Computed values

Calculations on TaVP2 (Imm2) with DFT (PBE) yield a volume of 14.7 Å³ per atom.
Calculations on W2MoSi3Ge3 (C2) with PET-MAD-S 1.6+D3(BJ) (machine-learned potential) yield a volume of 13.9 Å³ per atom.
Calculations on CsK3 (P4/mmm) with DFT (PBE) yield a volume of 84.0 Å³ per atom.
With DFT-LDA, we obtain for CdO (Fm-3m) a volume of 12.6 Å³ per atom. In experiments on CdO (Fm-3m), the volume is 12.95 Å³/atom (diffraction).
With DFT (PBE), we obtain for La2BiAlO6 (R-3) a volume of 14.1 Å³ per atom.
Calculations on TiNb2CN2 (I4mm) with MACE-MPA-0 (machine-learned potential) yield a volume of 10.6 Å³ per atom.
With DFT (PBEsol), we obtain for TaNbN2 (Cmc21) a volume of 10.6 Å³ per atom.
Calculations on SnGeS4 (I-4) with DFT (PBEsol) yield a volume of 25.4 Å³ per atom.
Calculations on B1 CaSe with DFT (PBE) yield a volume of 26.4 Å³ per atom.
Calculations on Cs6BiSb (P4/mmm) with DFT (PBE) yield a volume of 52.5 Å³ per atom.
Calculations on Mg2SO (I-42d) with MACE-MPA-0 (machine-learned potential) yield a volume of 17.5 Å³ per atom.
Calculations on GeSi2O6 (C2) with rigid-ion Morse (force field) yield a volume of 13.7 Å³ per atom.
Calculations on NaLi2Rh3O6 (C2/m) with r2SCAN meta-GGA yield a volume of 9.9 Å³ per atom.
With PET-OMat-S+D3(BJ) (machine-learned potential), we obtain for Cd6Mg5HgS6Te6 (P31m) a volume of 28.8 Å³ per atom.
With GFN1-xTB (tight binding), we obtain for SnSi4C5 (R3m) a volume of 11.7 Å³ per atom.
Calculations on wurtzite InSb with SevenNet-0 (machine-learned potential) yield a volume of 36.6 Å³ per atom. In experiments on InSb (F-43m), the volume is 33.98 Å³/atom (diffraction).
With PBE+D3(BJ), we obtain for TaSnS2Se2 (P2/m) a volume of 22.8 Å³ per atom.
With GFN1-xTB (tight binding), we obtain for Pb5ZnTe6 (C2/m) a volume of 29.6 Å³ per atom.
With PET-OMat-S (machine-learned potential), we obtain for HfZrTi2O8 (I-4m2) a volume of 12.5 Å³ per atom.
Calculations on TiCo6Si5Ge (P-6m2) with DFT (PBEsol) yield a volume of 11.6 Å³ per atom.
Calculations on Li2TaNbO6 (R3) with SevenNet-0 (machine-learned potential) yield a volume of 11.0 Å³ per atom.
With PET-MAD-S 1.6+D3(BJ) (machine-learned potential), we obtain for Ru2GeSi (P21) a volume of 13.5 Å³ per atom.
With PET-MAD-S 1.6+D3(BJ) (machine-learned potential), we obtain for tetradymite-type Sb2SeTe2 a volume of 31.1 Å³ per atom. Experimentally, Sb2SeTe2 (R-3m) has a volume of 30.32 Å³/atom (302 K, diffraction).
Calculations on zinc-blende HfC (F-43m) with PET-OMAD-S+D3(BJ) (machine-learned potential) yield a volume of 15.3 Å³ per atom.